First-principles data

Q: What does r2SCAN give for wolframite-type MgWO4?
A: The electronic dielectric constant is 4.10, the frequency of the lowest Γ-point optical mode is 98 cm⁻¹ and the top of the phonon spectrum at Γ with the LO–TO correction applied is 924 cm⁻¹.

Task: estimate the r2SCAN result for tetragonal indium sulfide (InS) in No. 139.
Answer: electronic dielectric constant 11.31, frequency of the lowest Γ-point optical mode -32 cm⁻¹ and top of the phonon spectrum at Γ with the LO–TO correction applied 300 cm⁻¹

Task: estimate the r2SCAN result for trigonal lithium aluminum tungsten oxide (Li3AlW2O9) in No. 158.
Answer: electronic dielectric constant 4.75, frequency of the lowest Γ-point optical mode 85 cm⁻¹, top of the phonon spectrum at Γ with the LO–TO correction applied 935 cm⁻¹ and average frequency ω_avg of the polar lattice vibrations 157 cm⁻¹

Q: What does HSE06 give for orthorhombic SrMgHF3 in No. 36?
A: The electronic dielectric constant is 2.28, the frequency of the lowest Γ-point optical mode is 74 cm⁻¹ and the top of the phonon spectrum at Γ with the LO–TO correction applied is 1261 cm⁻¹.

Q: What does r2SCAN give for monoclinic potassium lithium gold phosphide (K3LiAu2P2) in No. 12?
A: The electronic dielectric constant is 6.62.

Q: What does r2SCAN give for cubic thallium palladium oxide (TlPd3O4) in No. 225?
A: The electronic dielectric constant is 10.69, the frequency of the lowest-lying optical mode is 23 cm⁻¹ and the top of the phonon spectrum at Γ with the LO–TO correction applied is 626 cm⁻¹.

Task: estimate the r2SCAN result for scheelite-type SmVO4.
Answer: electronic dielectric constant 4.56, frequency of the lowest Γ-point optical mode 116 cm⁻¹, top of the phonon spectrum at Γ with the LO–TO correction applied 920 cm⁻¹ and average frequency ω_avg of the polar lattice vibrations 192 cm⁻¹

Q: What does r2SCAN give for tetragonal K2(N3)I in No. 127?
A: The electronic dielectric constant is 2.76, the frequency of the lowest Γ-point optical mode is 46 cm⁻¹ and the top of the phonon spectrum at Γ with the LO–TO correction applied is 2139 cm⁻¹.

Task: estimate the r2SCAN result for orthorhombic TlBi3O4Br2 in No. 38.
Answer: electronic dielectric constant 5.55, frequency of the lowest Γ-point optical mode 55 cm⁻¹, top of the phonon spectrum at Γ with the LO–TO correction applied 564 cm⁻¹ and average frequency ω_avg of the polar lattice vibrations 74 cm⁻¹

Q: What does r2SCAN give for tetragonal yttrium silver sulfide (YAgS2) in No. 109?
A: The electronic dielectric constant is 6.94.

Task: estimate the r2SCAN result for tetragonal rubidium sodium aluminum telluride (RbNaAl2Te4) in No. 97.
Answer: electronic dielectric constant 5.91

Q: What does r2SCAN give for tetragonal sodium silver fluoride (NaAgF4) in No. 140?
A: The electronic dielectric constant is 2.68, the frequency of the lowest-lying optical mode is 63 cm⁻¹, the top of the phonon spectrum at Γ with the LO–TO correction applied is 620 cm⁻¹ and the frequency ω for in-phase motion of sodium and its periodic copies is 181 cm⁻¹.

Task: estimate the r2SCAN result for rhombohedral cesium tantalum tungsten oxide (CsTaWO6) in No. 160.
Answer: electronic dielectric constant 4.74, frequency of the lowest-lying optical mode 148 cm⁻¹, top of the phonon spectrum at Γ with the LO–TO correction applied 929 cm⁻¹ and negative-permittivity bandwidth in the 770–1250 cm⁻¹ range 37 cm⁻¹

Task: estimate the r2SCAN result for KYS2 in R-3m.
Answer: electronic dielectric constant 4.42, frequency of the lowest Γ-point optical mode 107 cm⁻¹, top of the phonon spectrum at Γ with the LO–TO correction applied 319 cm⁻¹, lowest polar transverse optical phonon frequency ωTO 167 cm⁻¹ and static birefringence 0.91

Q: What does r2SCAN give for monoclinic zirconium chloride (ZrCl4) in No. 12?
A: The electronic dielectric constant is 3.65.

Task: estimate the r2SCAN result for monoclinic potassium nitride (KN3) in No. 12.
Answer: electronic dielectric constant 2.51
Experiment gives KN3 (I4/mcm) an electronic permittivity of 2.3.

Q: What does r2SCAN give for ThNF in P-3m1?
A: The electronic dielectric constant is 4.74.

Q: What does r2SCAN give for alpha-LiBO2?
A: The electronic dielectric constant is 2.50, the frequency of the lowest Γ-point optical mode is 102 cm⁻¹ and the top of the phonon spectrum at Γ with the LO–TO correction applied is 1603 cm⁻¹.

Task: estimate the r2SCAN result for monoclinic SbAsF6 in No. 6.
Answer: electronic dielectric constant 2.45, frequency of the lowest Γ-point optical mode 51 cm⁻¹, top of the phonon spectrum at Γ with the LO–TO correction applied 691 cm⁻¹ and average frequency ω_avg of the polar lattice vibrations 131 cm⁻¹

Task: estimate the r2SCAN result for TlHClF in Ima2.
Answer: electronic dielectric constant 3.21, frequency of the lowest Γ-point optical mode 27 cm⁻¹, top of the phonon spectrum at Γ with the LO–TO correction applied 2941 cm⁻¹ and average frequency ω_avg of the polar lattice vibrations 65 cm⁻¹

Task: estimate the r2SCAN result for monoclinic NbO2Cl in No. 11.
Answer: electronic dielectric constant 4.96

Q: What does r2SCAN give for rhombohedral cesium tin fluoride (CsSnF3) in No. 161?
A: The electronic dielectric constant is 2.56, the frequency of the lowest Γ-point optical mode is 54 cm⁻¹, the top of the phonon spectrum at Γ with the LO–TO correction applied is 479 cm⁻¹ and the average frequency ω_avg of the polar lattice vibrations is 96 cm⁻¹.

Q: What does HSE06 give for delafossite CuAlO2 in No. 166?
A: The electronic dielectric constant is 4.56, the frequency of the lowest Γ-point optical mode is 152 cm⁻¹ and the top of the phonon spectrum at Γ with the LO–TO correction applied is 888 cm⁻¹.
Experiment gives it an electronic permittivity of 5.1 (single crystal, in the basal plane, fit to refractive-index dispersion from interference fringes).

Task: estimate the PBEsol result for orthorhombic rubidium sodium magnesium fluoride (RbNa3Mg4F12) in No. 63.
Answer: electronic dielectric constant 2.05, frequency of the lowest Γ-point optical mode 54 cm⁻¹, top of the phonon spectrum at Γ with the LO–TO correction applied 573 cm⁻¹ and frequency ω for in-phase motion of sodium and its periodic copies 155 cm⁻¹